{"formula": "kesterite ZnAg2GeS4", "sg": "I-4, no. 82", "xc": "DFT (r2SCAN)", "volume [Å³/atom]": 21.5}
{"formula": "ZrGeTe3", "sg": "Pnma, no. 62", "xc": "hybrid DFT (HSE06)", "calculated band gap [eV]": 0.43}
{"formula": "zircon-type VYO4", "xc": "r2SCAN+rVV10", "lattice thermal conductivity along a at 300 K by the Boltzmann equation in r2SCAN [W/(m K)]": 8.32, "lattice thermal conductivity along b at 300 K by the Boltzmann equation in r2SCAN [W/(m K)]": 8.32, "lattice thermal conductivity along c at 300 K by the Boltzmann equation in r2SCAN [W/(m K)]": 10.78, "free path beyond which half of the heat is carried at 300 K by the Boltzmann equation in r2SCAN [nm]": 25.7, "mean lattice thermal conductivity with one isotope of each element at 300 K by the Boltzmann equation in r2SCAN [W/(m K)]": 9.15, "share of the heat-carrying phonons' scattering that is by four-phonon collisions at 300 K by the Boltzmann equation in r2SCAN [%]": 9.1, "observed": "thermal conductivity = 8.9 W/(m K) (in the basal plane, 295 K, quasi-one-dimensional flash method), thermal conductivity = 9.5 W/(m K) (single crystal, along c, undoped, approximate literature average)"}
{"formula": "Ba5Nb2O9(O2)", "sg": "C2/c", "case": "(001) surface", "xc": "r2SCAN+rVV10", "surface energy [J/m2]": 0.79}